Calculated properties

- IrCaBa₂O₆ (Fm-3m), +1.6% uniaxial deformation along [001]: PET-OMat-S (machine-learned potential) (remark: not the ground state) volume per atom 15.3 Å³ per atom [lab value: unstrained IrCaBa2O6 (Fm-3m): volume 14.63 Å³/atom (298 K, diffraction)]
- MgHgPtGd (F-43m), under 1.5 GPa pressure: PBE volume per atom 21.1 Å³ per atom
- ordered Cd₀.₇₅Hg₀.₂₅Te (P3m1): Stillinger-Weber (force field) volume per atom 33.9 Å³ per atom
- ordered Mg₀.₅Zn₀.₅O (P-4m2), ε_biax = +1% in the (001) plane: PBE volume per atom 12.3 Å³ per atom
- ZnPbSTe (P4/mmm): optB88-vdW volume per atom 27.1 Å³ per atom
- KGdCr2O6 (P4/mmm): PET-OMat-S (machine-learned potential) volume per atom 11.4 Å³ per atom
- 3R-WS2 (R3m), -1.5% biaxial strain in the (0001) plane: LDA volume per atom 16.5 Å³ per atom [lab value: unstrained WS2 (R3m): volume 17.74 Å³/atom (diffraction)]
- MgCuPCl (P4/mmm): PBE+D3 volume per atom 17.6 Å³ per atom
- InCu₂ScO₄ (C2/m): PBEsol volume per atom 13.2 Å³ per atom
- CuAu-ordered GaP₀.₅As₀.₅ (P-4m2): PET-OMAD-S+D3(BJ) (machine-learned potential) volume per atom 20.7 Å³ per atom
- NiCo₂Si₆ (P-3m1): PBE volume per atom 12.9 Å³ per atom
- BiRb (P4/mmm): PBE+D3 volume per atom 36.5 Å³ per atom
- WMo3S8 (Pmm2), at 1.5 GPa: PBE+D3(BJ) volume per atom 16.9 Å³ per atom
- SnRb₂F₆ (P-3m1): PET-OMat-S (machine-learned potential) volume per atom 18.3 Å³ per atom
- Ni₃Pt (Pmmm), +2.4% uniaxial deformation along [010]: PBEsol volume per atom 11.8 Å³ per atom
- rutile GeO₂ (P4₂/mnm), -3% uniaxial deformation along [001]: PET-OMAD-S (machine-learned potential) volume per atom 9.3 Å³ per atom [lab value: unstrained GeO2 (P42/mnm): volume 9.23 Å³/atom (diffraction)]
- NbLiF₃ (R-3): PBEsol volume per atom 10.5 Å³ per atom
- B1 CdO: PBE+D3(BJ) volume per atom 13.1 Å³ per atom [lab value: volume 12.94 Å³/atom (diffraction)]
- Zr₂SrCaO₆ (Amm2): MACE-MPA-0 (machine-learned potential) volume per atom 14.9 Å³ per atom
- rhombohedral BiAgSe₂: PET-OMat-S (machine-learned potential) volume per atom 25.2 Å³ per atom [lab value: volume 24.77 Å³/atom (diffraction)]
- InAgLi₄Si₂ (R-3m): PET-OMat-S (machine-learned potential) volume per atom 15.5 Å³ per atom
- TaLi₂SbO₆ (R3), ε_biax = +0.5% in the (0001) plane: LDA volume per atom 10.2 Å³ per atom
- AsSbSTe₂ (Cm): PBEsol volume per atom 27.0 Å³ per atom
- Al₄P₂AsSb (Pmm2), -1% uniaxial deformation along [010]: r²SCAN volume per atom 23.0 Å³ per atom